r2SCAN+rVV10 run on zircon-type NbBO₄ finished: formation energy per atom = -2.86 eV/atom
r²SCAN run on orthorhombic cesium platinum silicide CsPt₂Si₂ (Fmmm, orthorhombic) finished: net magnetic moment μ = 0.00 μB per atom
HSE06 (on a learned potential's structures, which DFT didn't relax again where its forces were small, with any size correction from that potential's own relaxations, and in HSE06's lattice) run on orthorhombic lanthanum vanadium oxide LaVO₃ (Pnma, orthorhombic) (remark: here with no correction for the supercell's size) finished: 3D migration barrier of interstitial H (HSE06) = 0.48 eV
r2SCAN+rVV10 run on SnAsBr (I41/a) finished: net magnetic moment μ = 0.00 μB per atom
r²SCAN run on hexagonal Mg₃AsN (P6₃/mmc, hexagonal) finished: formation energy per atom = -0.80 eV/atom
r²SCAN run on rhombohedral zirconium titanium carbide Zr₃TiC₄ (R3̄m, rhombohedral) finished: average volume per atom = 12.3 Å3/atom
r²SCAN run on Fe6B5C (Amm2) finished: average volume per atom = 8.1 Å3/atom
GGA-PBEsol run on tetragonal iridium copper boride Ir₄CuB₃ (I4/mcm, tetragonal) finished: formation energy per atom = -0.01 eV/atom
r²SCAN run on orthorhombic barium iridium oxide Ba₂IrO₃ (Immm, orthorhombic) finished: theoretical band gap = 0.00 eV
r²SCAN run on monoclinic intermetallic Co₇Al₃ (C2/m, monoclinic) finished: mass density = 7.17 g cm⁻³, E_hull (compound itself excluded from the hull) = 34 meV per atom, E_coh per atom = 4.67 eV/atom, N(E_F) = 0.51 per eV per atom
r2SCAN+rVV10 run on In9Sn7PTe15 (R-3m), (13-41) surface finished: surface energy σ = 0.41 J/m²
derived from a search for surface states (r2SCAN) run on triclinic magnesium zirconium nitride Mg₄ZrN₄ (P1̄, triclinic) finished: semilocal E_g(surface)/E_g(bulk) = 86 %
r2SCAN+rVV10 run on NaBaZnAlSe4 (P4/nbm) finished: mass density = 4.89 g cm⁻³, E_hull (compound itself excluded from the hull) = 65 meV per atom, E_coh per atom = 3.83 eV/atom
r²SCAN run on rhombohedral magnesium tin fluoride MgSnF₆ (R3̄, rhombohedral) finished: electron effective mass for density of states calculations = 0.69 m_0, m*_DOS,h = 22.69 m_0, effective electron mass m_n* in the direction of lowest mass = 0.66 m_0, effective electron mass m_n* in the direction of largest mass = 0.72 m_0, absolute CBM offset between spin channels = 0.00 eV, minimum energy spacing between the highest and second-highest valence bands near the band edge = 0.00 eV
GGA-PBEsol run on R8 Sn finished: bulk elastic modulus = 35 GPa [expt.: Sn (β, I41/amd): bulk modulus = 58.2 GPa (293 K)]
r2SCAN+rVV10 run on Ca2(CN2)F2 (P-3m1) finished: average volume per atom = 13.9 Å3/atom
r²SCAN run on hexagonal Zr₃Fe₃SiP₂ (P6̄2m, hexagonal), no spin finished: average volume per atom = 14.1 Å3/atom
r2SCAN+rVV10 run on monoclinic lutetium telluride LuTe₃ (P2₁, monoclinic) finished: mass density = 6.94 g cm⁻³, E_hull (compound itself excluded from the hull) = 109 meV per atom, E_coh per atom = 3.88 eV/atom, N(E_F) = 0.39 per eV per atom
r²SCAN run on YHf2N3 (P-3m1), neutral N vacancy, N-rich finished: E_f = 3.82 eV
r²SCAN run on (1 0 0) orthorhombic titanium nickel silicide TiNi₁₄Si surface (Amm2, orthorhombic) finished: ΔE_ads of undissociated NH₃ at the r²SCAN level = -0.62 eV
the study of adsorption in HSE06 (starting from r2SCAN+rVV10's structures) run on (1 0 0) cubic Ag₃TaTe₂Se₂ surface (F4̄3m, cubic) finished: E_ad of S using HSE06 = 0.97 eV
HSE run on Ba3In2O6 (R-3c) finished: theoretical band gap = 3.99 eV [expt.: Ba3In2O6 (tetragonal, I4/mmm): band gap = 2.8 eV (powder)]
r²SCAN run on (1 1 0) monoclinic barium titanium oxide BaTi₂O₅ surface (C2, monoclinic) finished: surface energy σ = 0.87 J/m²
r2SCAN+rVV10 run on MgSb6 (C2/m) finished: mass density = 4.94 g cm⁻³, E_hull (compound itself excluded from the hull) = 171 meV per atom, E_coh per atom = 2.60 eV/atom